When ThAu2 (P6/mmm) is measured, the volume is 22.25 Å³/atom (diffraction).
Q: What does PET-OMat-S (machine-learned potential) give for ThAu₂ (P6/mmm)?
A: The average volume per atom is 22.8 A^3/atom.

Experimentally, Ag (Fm-3m) has a volume of 16.87 Å³/atom (diffraction).
Task: estimate the DFT (PBE) result for Ag (Cmcm).
Answer: average volume per atom 17.9 A^3/atom

Task: estimate the DFT (PBEsol) result for BiSb₃ (Fm3̄m).
Answer: average volume per atom 27.1 A^3/atom

Q: What does r2SCAN+D3(BJ) give for Nb₂MoWS₄Se₄ (Pm)?
A: The average volume per atom is 20.0 A^3/atom.

Task: estimate the SevenNet-l3i5 (machine-learned potential) result for Ca2NBr (R-3m).
Answer: average volume per atom 20.8 A^3/atom

Task: estimate the PET-OMAD-S (machine-learned potential) result for CuPt-ordered In2AsSb (R3m).
Answer: average volume per atom 31.4 A^3/atom

Task: estimate the optB88-vdW result for Cs2TiBrI2Cl3 (Cm).
Answer: average volume per atom 35.4 A^3/atom

In the lab, Ba3PbO (Pm-3m) shows a volume of 32.54 Å³/atom (diffraction).
Q: What does MACE-MPA-0 (machine-learned potential) give for inverse perovskite Ba3PbO (Pm-3m)?
A: The average volume per atom is 33.9 A^3/atom.

Q: What does PET-OMAD-S+D3(BJ) (machine-learned potential) give for AlB₅N₆ (P6̄2m)?
A: The average volume per atom is 9.2 A^3/atom.

When CuAlS2 (I-42d) is measured, the volume is 18.38 Å³/atom (diffraction).
Task: estimate the r2SCAN meta-GGA result for chalcopyrite CuAlS₂.
Answer: average volume per atom 18.4 A^3/atom

Task: estimate the DFT (PBE) result for K₄Na₂Al₂As₃P (Cm).
Answer: average volume per atom 27.4 A^3/atom

Task: estimate the DFT (PBEsol) result for CuIn₄ (Ccce).
Answer: average volume per atom 22.6 A^3/atom